Simulation summary

When Sn substituting for Ta in TaNbC2 in P3m1 (1 in 9) is calculated with GGA-PBE, the lattice constant a is 3.070 Å, the lattice parameter c is 5.766 Å, the average distance from the dopant site to its 6 nearest neighbors is 2.457 Å and the relative change in volume per atom is 1.193 %. When Mn substituting for Ir in IrAl3 in Pm-3m (1 in 8) is calculated with GGA-PBEsol, the lattice constant a is 3.844 Å, the average distance from the dopant site to its 12 nearest neighbors is 2.710 Å and the relative change in volume per atom is -0.132 %. We ran GGA-PBEsol on a Sn-for-Zr substitution (site 1 of 2) in ordered Hf₀.₂Zr₀.₈N in No. 166 (8.33% Sn doping) and found that its lattice constant a is 3.219 Å, its lattice parameter c is 39.57 Å, its average distance from the dopant site to its 6 nearest neighbors is 2.273 Å and its relative change in volume per atom is 1.038 %. We ran GGA-PBEsol on SnS in Pnma and found that its lattice constant a is 11.11 Å, its length of lattice vector b is 3.979 Å, its lattice parameter c is 4.229 Å, its mass density is 5.360 g/cc, its mean nearest-neighbour distance is 2.625 Å and its minimum nearest-neighbour distance is 2.625 Å. In the lab, it shows a = 11.2, b = 3.987, c = 4.334 Å (diffraction, on the paper's own axes) and a density of 5.22 g/cm³ (herzenbergite). When nickeline (NiAs) is calculated with r²SCAN, the lattice constant a is 3.603 Å and the lattice parameter c is 5.008 Å. In the lab, it shows a = 3.619, c = 5.044 Å (B8_1). We ran GGA-PBEsol on WNb₃ in No. 47 (biaxially strained by -0.8% in the (100) plane ({110} in cubic notation)) and found that its lattice constant a is 3.211 Å, its length of lattice vector b is 4.538 Å and its lattice parameter c is 4.623 Å. We ran rVV10 on ordered FeS₀.₅Se₀.₅ in No. 11 (remark: doubtful) and found that its lattice constant a is 5.306 Å, its length of lattice vector b is 3.664 Å, its lattice parameter c is 7.293 Å, its mass density is 5.219 g/cc, its mean nearest-neighbour distance is 2.209 Å and its lattice angle β of the conventional cell is 91.56 °. We ran r²SCAN on a P-for-S substitution (next to 1 Sn and 2 Zr) in a sheet of ZrSn₂S₆ (16.7% P doping) and found that its lattice constant a is 3.628 Å, its length of lattice vector b is 19.11 Å, its thickness between the outermost atoms is 3.111 Å, its average distance from the dopant site to its 3 nearest neighbors is 2.654 Å and its per-atom area change ΔA/A0 is -1.690 %. When Mo₃ReS₈ in No. 8 is calculated with PBE+D3(BJ), the lattice constant a is 10.84 Å, the length of lattice vector b is 6.257 Å, the lattice parameter c is 6.260 Å, the mass density is 5.968 g/cc, the mean nearest-neighbour distance is 2.392 Å and the lattice angle β of the conventional cell is 106.8 °. When a Br-for-S substitution in alpha-GeS (doped with 25% bromine and biaxially strained by +1.2% in the (100) plane) is calculated with rev-vdW-DF2, the lattice constant a is 10.90 Å, the length of lattice vector b is 3.732 Å, the lattice parameter c is 4.334 Å, the average distance from the dopant site to its 3 nearest neighbors is 2.861 Å and the relative change in volume per atom is 3.235 %. We ran r²SCAN on CsGeI3 in R3m and found that its lattice constant a is 8.443 Å, its lattice parameter c is 10.83 Å, its mass density is 4.369 g/cc, its mean nearest-neighbour distance is 3.045 Å and its average nearest-neighbor distance around Cs (CN = 12) is 4.289 Å. Experimentally, it has a = 8.358, c = 10.61 Å (293 K, diffraction). When a Ga-for-Si substitution in MoSi in No. 198 (6.25% Ga doping) is calculated with r²SCAN, the lattice constant a is 4.869 Å, the average distance from the dopant site to its 13 nearest neighbors is 2.811 Å and the relative change in volume per atom is 0.545 %. We ran GGA-PBE on Ga₅PN₂As₂ in No. 8 and found that its lattice constant a is 6.423 Å, its length of lattice vector b is 3.703 Å, its lattice parameter c is 15.45 Å, its mass density is 5.088 g/cc, its mean nearest-neighbour distance is 2.173 Å and its average nearest-neighbor distance around P (CN = 4) is 2.330 Å. When Bi₃SbSeTe₅ in No. 1 is calculated with r2SCAN+rVV10, the lattice constant a is 4.329 Å, the length of lattice vector b is 7.492 Å and the lattice parameter c is 10.63 Å. We ran rev-vdW-DF2 on a Ti-for-Sb substitution (5-fold site) in MnSb₂Se₄ in No. 12 (25% Ti doping) and found that its lattice constant a is 13.17 Å, its length of lattice vector b is 3.857 Å, its lattice parameter c is 15.28 Å, its average distance from the dopant site to its 5 nearest neighbors is 2.603 Å and its relative change in volume per atom is -2.122 %. When a Ti-for-In substitution in In₂GaAlO₆ in No. 187 (1 out of 6) is calculated with GGA-PBE, the lattice constant a is 3.325 Å, the lattice parameter c is 11.97 Å, the average distance from the dopant site to its 6 nearest neighbors is 2.084 Å and the relative change in volume per atom is -1.547 %. When SnGeSeTe in No. 160 is calculated with GGA-PBE, the lattice constant a is 4.240 Å, the lattice parameter c is 21.71 Å, the mass density is 5.864 g/cc, the mean nearest-neighbour distance is 2.865 Å and the minimum nearest-neighbour distance is 2.862 Å. We ran GGA-PBEsol on an As-for-Se substitution in Th₂N₂Se in No. 139 (1 out of 5) and found that its lattice constant a is 3.978 Å, its lattice parameter c is 12.48 Å, its average distance from the dopant site to its 22 nearest neighbors is 3.706 Å and its relative change in volume per atom is -0.287 %. When TaMoTe₄ in No. 187 is calculated with rev-vdW-DF2, the lattice constant a is 3.606 Å and the lattice parameter c is 13.90 Å. When LuPd₃ in No. 221 is calculated with r²SCAN, the lattice constant a is 4.056 Å. Experimentally, it has a = 4.036 Å (diffraction). When cubic diamond (C) is calculated with GGA-PBE, the lattice constant a is 3.571 Å, the mass density is 3.505 g/cc, the mean nearest-neighbour distance is 1.546 Å and the average nearest-neighbor distance around C (CN = 4) is 1.546 Å. As measured, it has a = 3.57 Å (cubic, 298 K) and a density of 3.52 g/cm³ (diamond, 300 K). We ran GGA-PBE on CdHg₅S₆ in No. 6 and found that its lattice constant a is 7.321 Å, its length of lattice vector b is 4.232 Å, its lattice parameter c is 10.36 Å and its lattice angle β of the conventional cell is 90.05 °. When AuInTe2 in P3m1 is calculated with GGA-PBEsol, the lattice constant a is 4.542 Å, the lattice parameter c is 7.356 Å, the mass density is 7.165 g/cc, the mean nearest-neighbour distance is 2.749 Å and the minimum nearest-neighbour distance is 2.658 Å. When TaWSe₄ in No. 8 is calculated with PBE+D3(BJ), the lattice constant a is 12.66 Å, the length of lattice vector b is 3.358 Å, the lattice parameter c is 5.821 Å, the mass density is 9.247 g/cc, the mean nearest-neighbour distance is 2.551 Å and the lattice angle β of the conventional cell is 98.90 °. Experiment gives W0.50Ta0.50Se2 (alloy, CdCl2 type, R-3m) a density of 8.999 g/cm³ (powder, X-ray density).